Calculated properties

With PET-OMat, we obtain for Fe1 Nb1 O4 (C2/m) a rise of pressure for each kelvin at fixed volume and 300 K by a learned potential of 1.89 MPa/K. Experimentally, Ba2P2S6 (P21/c) has a volume of 25.44 Å³/atom (diffraction). With r2SCAN, we obtain for Ba2P2S6 (P21/c) a volume of 26.4 Å³ per atom.